First-principles data

| Compound | Space group | Case | Functional | Remark | Result | expt. |
|---|---|---|---|---|---|---|
| Ag3GaI4 | P2 | - | r2SCAN+rVV10 | - | atomic volume 32.3 Å³ per atom | - |
| Cr2S3 | R-3c | - | r2SCAN+rVV10 | - | formation energy from the elements -1.05 eV per atom | Cr2S3 (phase not stated): formation enthalpy = -110 kcal/mol, or -0.954 eV/atom (298 K) |
| LuCr2Mo5O12 | R3 | - | r2SCAN+U | - | energy by which FM order is favored over the best competing order -157 meV per magnetic atom | - |
| Sc3Ga2 | P-3m1 | - | r²SCAN | - | modulus of elasticity in shear 15 GPa; Young's modulus (Y) 43 GPa | - |
| Ta2BC | Cmcm | - | r²SCAN | - | modulus of elasticity in shear 180 GPa; Young's modulus (Y) 449 GPa | - |
| Au2(O2)F6 | C222_1 | - | r2SCAN+rVV10 | - | atomic volume 16.1 Å³ per atom | - |
| PrZn3WN5 | P21 | - | r²SCAN | - | formation energy from the elements -0.59 eV per atom | - |
| rocksalt MgS | Fm-3m | - | r2SCAN+rVV10 | - | magnetic moment per atom 0.00 μB per atom | - |
| FeCo2Ni | P-3m1 | - | r²SCAN | - | density 8.66 g/cm^3; energy above the convex hull of competing phases 84 meV per atom; E_coh 4.73 eV per atom; total DOS at the Fermi energy 0.82 per eV per atom | - |
| FeRuTcO6 | C2 | - | r2SCAN+U, by a search for non-collinear orders | - | M_tot (noncollinear) 5.00 μB per formula unit | - |
| CdSnGe2Te4 | P4/mmm | - | r2SCAN+rVV10 | - | modulus of elasticity in shear 34 GPa; Young's modulus (Y) 85 GPa | - |
| NaFe4Sb12 | P1 | - | r²SCAN | - | bulk modulus 38 GPa | NaFe4Sb12 (filled skutterudite, Im-3): bulk modulus = 94 GPa (300 K, high-pressure synchrotron powder XRD) |
| ArYF3 | P2_1 | spin polarization neglected | r2SCAN+rVV10 | - | formation energy from the elements -3.45 eV per atom | - |
| L10 NiPd | P4/mmm | double counting: fixed, bands: pbesol, kelvin: 600 | PBEsol+DMFT at 600 K with a fixed double counting | - | magnetic-ion contribution to the states at the poorer edge of the DMFT gap (0 if there is no gap or a wide band sets it) 0.00 % | - |
| CuTaWO7 | Cc | - | r2SCAN+rVV10 | - | largest local moment 0.95 μ_B; μ_0M_s 0.00 T; energy by which FM order is favored over the best competing order -80 meV per magnetic atom | - |
| Al2VSe4 | P-3m1 | - | r2SCAN+rVV10 | - | modulus of elasticity in shear 20 GPa; Young's modulus (Y) 52 GPa | - |
| NiTh3N2 | Cmcm | - | r²SCAN | - | density 11.72 g/cm^3; energy above the convex hull of competing phases 42 meV per atom; E_coh 6.58 eV per atom; total DOS at the Fermi energy 0.67 per eV per atom | - |
| Sc2SeS2 | C2/c | - | r2SCAN+rVV10 | - | modulus of elasticity in shear 37 GPa; Young's modulus (Y) 96 GPa | - |
| BeMn2TeF4 | P-4 | - | r2SCAN+U | - | largest altermagnetic band splitting 0.95 eV; average AM spin splitting 0.390 eV; energy by which the lowest altermagnetic ordering is favored over its best non-AM competitor -0.1 meV per magnetic atom | - |
| CuSc3O6 | P-31m | - | r²SCAN | - | magnetic moment per atom 0.00 μB per atom | - |
| K2Cu4Co2S5 | I4/mmm | - | r²SCAN | the magnetic order is undecided | largest local moment 2.22 μ_B; μ_0M_s 0.00 T; magnitude of the spin polarisation P at the Fermi energy 0.00 %; energy by which FM order is favored over the best competing order -1 meV per magnetic atom | - |
| ZnSnP2 | P-4m2 | - | HSE06 | - | calculated minimum direct energy gap 1.35 eV; calculated Eg^SOC 1.27 eV | ZnSnP2 (I-42d): band gap = 1.66 eV (298 K, direct); ZnSnP2 (chalcopyrite, I-42d): band gap = 1.45 eV |
| K2NiC25N(PF6)F4 | P1 | (001) surface | r2SCAN+rVV10 | - | surface energy γ 0.17 J m⁻² | - |
| Al3NbO6 | Cmcm | - | r²SCAN | - | calculated minimum direct energy gap 1.65 eV | - |
| Mn2PdZn3 | P4/mmm | - | r²SCAN | - | magnetic moment per atom 0.00 μB per atom | - |
| YCo2Cu3 | Pmma | - | r²SCAN | the magnetic order is undecided | magnetic moment per atom 0.43 μB per atom | - |
| B14Se5 | Cmcm | - | r2SCAN+rVV10 | - | modulus of elasticity in shear 52 GPa; Young's modulus (Y) 131 GPa | - |
| WNiCu2 | P-3 | - | r²SCAN | the magnetic order is undecided | magnetic moment per atom 0.01 μB per atom | - |
| YRhSb | P6_3mc | - | r²SCAN | - | formation energy from the elements -1.06 eV per atom | - |
| Zn3AlAs3 | P4_2/nmc | - | r2SCAN+rVV10 | - | atomic volume 20.8 Å³ per atom | - |
| PrH3 | Imm2 | - | r²SCAN | - | formation energy from the elements -0.62 eV per atom | - |
| Cu5Te2F | P1 | - | r2SCAN+rVV10 | - | density 7.19 g/cm^3; energy above the convex hull of competing phases 43 meV per atom; E_coh 3.67 eV per atom; total DOS at the Fermi energy 0.23 per eV per atom | - |